| Compound | Symmetry | Theory | Cell volume per atom [A^3/atom] | measured |
|---|---|---|---|---|
| Na4Al3Ge3O12Br | P-43n | r2SCAN | 16.3 | volume 16.35 Å³/atom (diffraction) |